First-principles data

According to vdW-DF-cx, orthorhombic GdNi (Cmcm) has a lattice parameter a of 3.685 Å, a lattice parameter b of 10.165 Å and a lattice parameter c of 4.190 Å. Measurements on it find a = 3.778, b = 10.365, c = 4.221 Å (diffraction, on the paper's own axes).
According to G0W0@HSE06, trigonal CaZn₂P₂ (P-3m1) (using the r²SCAN-relaxed structure) has a computed energy gap of 1.90 eV.
According to revTPSS, T′-phase Nd₂CuO₄ (remark: 4f levels left out) has a computed energy gap of 0.00 eV.
At the r²SCANh level, hexagonal La₂O₂S shows a formation energy per atom of -3.50 eV/atom. In experiments on it, the formation enthalpy is -1724 kJ/mol (powder, average of compiled experimental values).
According to r²SCAN+rVV10, monoclinic Ga₂S₃ has a formation energy per atom of -0.82 eV/atom. Measurements on it find a formation enthalpy of -122.8 kcal/mol (298 K).
At the PBE0 level, spinel ZnCr₂S₄ shows a computed Eg (direct) of 2.49 eV.
According to r²SCAN+rVV10, MAX-phase Cr₂AlC has a stiffness matrix element C33 of 355 GPa, a stiffness matrix element C44 of 133 GPa and a stiffness matrix element C66 of 143 GPa.
According to r²SCAN0, chalcopyrite CuFeS₂ (remark: in its own antiferromagnetic order) has a magnetic moment per atom of 0.00 μ_B/atom.